DFT results

Compound; Symmetry; Case; experimental value; Functional; Remark; Theoretical bandgap energy [eV]
InGa2AlO6; Cm; -; -; HSE06@PBE; -; 3.98
MgZn3O4; Pm; -; MgZn3O4 (alloy, P63mc): band gap 3.83 eV (film, optical absorption); HSE06@PBE; -; 3.11
Sn2GeSiC2N8; Pm; -; -; LAK; -; 1.43
ZrSe3; P21/m; sheet, 1L; bulk ZrSe3 (ZrSe3 type, P21/m): optical gap 1.25 eV; DFT (PBE); -; 0.29
(001) FeB-type TiB surface; -; 6.7 Å thick layer; bulk TiB (Pnma): band gap 0 eV (a metal, no gap); DFT-LDA; -; 0.00
GeSiN2O; Cc; -; -; HSEsol; -; 5.21
(010) CdSbS2Br surface; C2/m; 5.9 Å thick layer; -; WC; -; 1.00
(001) SnGe surface; Pmma; slab thickness 18.8 Å, H-passivated; -; RPBE; -; 0.00
PdPtTe4O10; P-1; -; -; HSE06 hybrid DFT; -; 2.05
(11-20) N-phase NaNbO3 surface; -; 11.0 Å thick layer; bulk NaNbO3 (Pbcm): band gap 3.4 eV (approximate typical value); PBE0@PBE; -; 5.11
(100) HfSnO4 surface; Cmmm; 6.8 Å thick layer; -; DFT-LDA; -; 1.75
HfO2; -; (100) film, roughly 9 Å in thickness, outermost Hf sites occupied by Sn; -; DFT (PBEsol); -; 0.49
(11-20) HfNbW2C3 surface; R3m; 7.9 Å thick layer; -; r2SCAN meta-GGA; -; 0.00
(010) ScGaAlN3 surface; Imm2; 8.8 Å thick layer; -; HSE06 hybrid DFT; -; 3.19
AlGa5P6; Cm; (010) surface, 5.8 Å film; -; revPBE+D3(BJ); -; 0.57
Li; -; (110) film, roughly 10 Å in thickness, outermost Li sites occupied by Na; -; r2SCAN meta-GGA; -; 0.00
Zr6C2PN; R3; -; -; DFT (PBEsol); -; 0.00
(001) scheelite-type NaO4I surface; I41/a; 5.7 Å thick layer; -; HSEsol; -; 4.36
MoSTe; Cm; sheet, 3 layers; -; HSE06@PBE; -; 0.98
FeCoB2; Pmn21; -; -; r2SCAN meta-GGA; -; 0.00
alpha-PbF2; Pnma; (001) surface, 3.8 Å film; bulk PbF2 (CaF2 type, Fm-3m): band gap 5.0 eV (approximate); r2SCAN meta-GGA; -; 5.04
cubic SrZrO3; Pm-3m; -; -; HSE06 hybrid DFT; -; 4.82
(010) Cd3Zn2Se4Te surface; Cm; 4.3 Å thick layer; -; PBE+D3; -; 2.33
PbSnI6; R3; sheet, N = 2 layers; -; HSE03; -; 1.20
(110) RuCuAl surface; F-43m; 4.0 Å thick layer; -; PW91; doubtful: so small a gap may close between the k-points; 0.04
NaLiN2O6; R-3; -; -; GW (G0W0 from PBE); -; 6.89
wurtzite GaN; P63mc; -; band gap 3.5 eV (bulk); HSE06@PBE; -; 2.92
(010) Hg2ZnTe3 surface; Imm2; 20.0 Å thick layer; -; DFT-LDA; -; 0.34
CuPt-ordered GaAlAs2; R3m; -; -; DFT-LDA; -; 0.77
SnBi; -; (100) film, approximately 9 Å thick; -; r2SCAN meta-GGA; -; 0.00
(11-20) TiSiC2 surface; P3m1; 9.7 Å thick layer; -; HSEsol; -; 1.71
(10-10) ε-TaN surface; P-62m; 16.5 Å thick layer; bulk TaN (ε, hexagonal, P-62m): band gap 0 eV (a metal, no gap); AM05; -; 0.00